FeTa5 (Cmmm), non-spin-polarized by DFT (PBEsol) -> electronic DOS in a window of about ±0.4 eV centered on the Fermi energy 0.933 states/eV per atom, E − EFM (reference started ferromagnetic) 1.83 meV per Fe atom
zinc-blende BeTe, uniaxially strained by -2.4% along [110] by hybrid DFT (HSE06) -> V/N 22.0 Å³/atom
Ti2W2C3 (R3m) by MACE-MPA-0 (machine-learned potential) -> lowest zone-center optical phonon frequency (negative if imaginary) 63.94 cm-1
GaAuNa2F6 (C2/m) by DFT (PBEsol) -> formation energy -2.22 eV atom⁻¹
GeTi4C4Sn (I-4) by revTPSS -> computed energy gap 0.41 eV
BiSnCu2Au2 (Fmm2) by DFT (r2SCAN) -> V/N 19.2 Å³/atom
TiZnH6 (Fm-3m) by TASK (remark: doubtful) -> harmonic average of the effective mass of holes over crystal directions 0.370 mₑ
V2Ba3O3S4 (P6_3) by DFT (r2SCAN) -> net magnetization 0.17 μ_B/atom
Sc3P2Bi (P6_3/mmc), uniaxially strained by -1.5% along [0001] by DFT (r2SCAN) -> cell length a 3.848 Å, lattice parameter c 19.78 Å, density 5.311 g/cc, nearest-neighbor distance averaged over all atoms 2.695 Å, shortest Sc–neighbor distance in the first coordination shell 2.614 Å, first-shell Sc bond distance (max.) 2.690 Å
Pb3SeTe2 (I4/mmm) by PET-OMAD-S (machine-learned potential) -> lowest zone-center optical phonon frequency (negative if imaginary) -30.84 cm-1
CrCu2Se4 (P-42m) by rev-vdW-DF2 -> V/N 22.4 Å³/atom
MnVBaP2 (I-4m2) by DFT (r2SCAN) (remark: doubtful) -> Poisson's ratio (Hill) 0.255, polycrystalline longitudinal sound velocity 4.931 km/s, S-wave velocity of the polycrystalline material 2.829 km/s, Debye temperature from elastic constants 341.4 K
AlCuIr2 (P4/mmm) by DFT (PBEsol) -> lowest zone-center optical phonon frequency (negative if imaginary) 72.49 cm-1
V2O5 (Pbam) by DFT (r2SCAN) -> density 3.176 g/cc, nearest-neighbor distance averaged over all atoms 1.697 Å, cell length a 4.861 Å, lattice constant b 12.11 Å, lattice parameter c 3.231 Å, mean V-site bond distance (CN = 5) 1.825 Å [experiment: V2O5 (α, Pmmn): density = 3.4 g/cm³]
In5SiS4 (I4/m) by rMS-RPBEl -> electronic DOS in a window of about ±0.2 eV centered on the Fermi energy 0.229 states/eV per atom
B6As5Sb (Pm) by GFN1-xTB (tight binding) -> effective mass of electrons 0.33 mₑ
CdSnPbSe3 (P2_1/m) by SevenNet-0 (machine-learned potential) -> lowest zone-center optical phonon frequency (negative if imaginary) 15.83 cm-1
Ni2PtTiGe2 (P4mm) by optB86b-vdW (remark: doubtful: it includes the strain energy of another functional's geometry) -> formation energy -0.45 eV atom⁻¹
Li3CrO3H3 (R3), on the lattice of Li3MoO3H3 by PBEsol+DMFT -> maximum dynamically screened moment of a d shell in the paramagnetic state 0.000 μ_B, largest instantaneous d-shell moment m_inst 1.680 μ_B
ZnCuCoTi (F-43m) by DFT (r2SCAN) -> density 7.607 g/cc, nearest-neighbor distance averaged over all atoms 2.557 Å, cell length a 5.904 Å, mean Cu-site bond distance (CN = 8) 2.557 Å
Pt4Ca4Si3Ge (R3) by hybrid DFT (HSE06) -> computed energy gap 0.00 eV
Ge4SSe2Te (P2/m), at 6 GPa by DFT (r2SCAN) -> V/N 20.8 Å³/atom
Mo7Ti (P4/mmm) by DFT (PBEsol) -> V/N 15.2 Å³/atom
SnNBr (R-3m) by MACE-MPA-0+D3(BJ) (machine-learned potential) (remark: doubtful: the cell is unstable against strain in DFT) -> elastic constant C11 92.32 GPa, elastic constant C12 82.92 GPa, elastic constant C13 6.42 GPa, elastic constant C33 32.83 GPa, elastic constant C44 11.83 GPa
Ga4Pd3CoSr2 (P-4m2) by DFT (LDA) (remark: doubtful: it includes the strain energy of another functional's geometry) -> formation energy -0.61 eV atom⁻¹
SnIBr2 (C2/m), -1% biaxial strain in the (001) plane by r2SCANh -> computed smallest valence-to-conduction band gap at the same k-point 3.087 eV
Cu7MgS5Se3 (P3m1), biaxial ε∥ = +1%, (0001) plane by DFT (r2SCAN) -> cell length a 3.778 Å, lattice parameter c 24.69 Å, density 4.715 g/cc, nearest-neighbor distance averaged over all atoms 2.278 Å, shortest Se–neighbor distance in the first coordination shell 2.354 Å, first-shell Se bond distance (max.) 2.484 Å
Mo2Zr2WC5 (R3m) by vdW-DF-cx -> electronic DOS in a window of about ±0.2 eV centered on the Fermi energy 0.531 states/eV per atom
In5AgNi3 (I-4m2) by DFT (LDA) -> formation energy -0.03 eV atom⁻¹
27R-SiC (R3m) by DFT (r2SCAN) -> effective mass of electrons 0.39 mₑ [experiment: SiC (alpha, wurtzite, P63mc): electron mass = 0.6 m_e (300 K)]
MnRu3 (Pmmn), +2.4% biaxial strain in the (001) plane, other dimensions held by DFT (PBEsol) -> electronic DOS in a window of about ±0.2 eV centered on the Fermi energy 0.954 states/eV per atom, spin polarisation in the vicinity of the Fermi level 0.19 %, largest local magnetic moment (spin contribution) 1.055 μ_B, ΔE vs. the undeformed cell 32.24 meV atom⁻¹, mean biaxial stress (tension positive) 15.60 GPa
beta-CuCNS (P6_3mc) by hybrid DFT (HSE06) -> computed energy gap 3.49 eV [experiment: band gap = 3.6 eV]